At the LDA level, the (11-20) surface of ordered Ag₃In₀.₅Al₀.₅ (R-3) (7.6 Å thin film) shows a density of states within about 0.2 eV of the Fermi level of 0.349 states/eV per atom. At the rVV10 level, S-site Se (site 3 of 4) in HfZr₂TaS₈ (hafnium zirconium tantalum sulfide) (C2/m) (on 1 of 16 sublattice sites) shows a substitution energy of 0.65 eV. According to HSE12, the Ti-Ru-Ni compound Ti₄RuNi₃ (P4/mmm) has a density of states within about 0.4 eV of the Fermi level of 0.705 states/eV per atom. According to GGA-PBEsol, Co-site Fe in Co-Pt-Pd-Cu compound CoPtPdCu (P4mm) (on 1 of 8 sublattice sites) has a density of states within about 0.4 eV of the Fermi level of 0.840 states/eV per atom, a spin polarisation near the Fermi level of -44.25 %, a net spin moment of the cell of 21.21 μB and a largest spin moment on one atom of 3.078 μB. According to r2SCAN+D3(BJ)-ATM, a neutral Rb vacancy (6-fold site) in Rb3NaRu2O8 (P-3m1) (42-atom cell, from the pure elements) has a formation energy of 4.02 eV. At the vdW-DF3-opt2 level, Ba₂CoZnN (barium cobalt zinc nitride) (P4/mmm) shows a density of states within about 0.4 eV of the Fermi level of 0.640 states/eV per atom. According to revTPSS, neutral Se on the Te site in ordered ZnS₀.₅Se₀.₂₅Te₀.₂₅ (Pmm2) (vs. pure elements, 32 atoms/cell) (remark: doubtful: it includes the strain energy of another functional's geometry) has a formation energy of -0.73 eV. At the r²SCAN level, Ga-site Cd (site 2 of 3) in Ca-Pt-Pd-Ga compound Ca₂PtPd₃Ga₄ (C222) (on 1 of 12 sublattice sites) shows a density of states within about 0.4 eV of the Fermi level of 0.421 states/eV per atom. At the r²SCAN level, La-site Sr in La-Zn-Ga-Sn compound La₂Zn₄Ga₃Sn (C222) (on 1 of 6 sublattice sites) shows a substitution energy of 0.75 eV. According to PET-OMat-S (machine-learned potential), Ag₃PTe₄ (Pmn2₁) has a volume of 31.2 Å³/atom. At the HSE level, the (100) surface of Rb₂CaBr₄ (rubidium calcium bromide) (C2/m) (12.2 Å thin film) shows an ionization energy of 6.66 eV. According to DD-r2SCANH, Cs substituting for Ba in BaTiO3 (P21/m) (1 in 6) (remark: doubtful) has a computed widest gap near the Fermi level of 4.330 eV. Experiment gives undoped BaTiO3 (P4mm) a band gap of 3.55 eV (polycrystal, optical band gap). According to r²SCAN, the Ir-Ni-Zn compound IrNi₂Zn₄ (I4/mmm) has a lattice constant a of 5.631 Å and a lattice constant c of 6.109 Å. At the r²SCAN level, B substituting for N (site 3 of 6) in Zr4TiCrN6 (P3m1) (1 in 24) shows a density of states within about 0.4 eV of the Fermi level of 0.298 states/eV per atom, a spin polarisation near the Fermi level of -11.07 %, a net spin moment of the cell of 8.614 μB and a largest spin moment on one atom of 2.358 μB. At the GGA-PBEsol level, Ni4Au3In2 (C2/m) shows a density of states within about 0.4 eV of the Fermi level of 0.674 states/eV per atom and a highest zone-centre vibration of the computed cell of 213.7 cm⁻¹. According to HSE03, Ga₂AlAs₃ (gallium aluminum arsenide) (C2) has a computed smallest direct gap of 1.578 eV.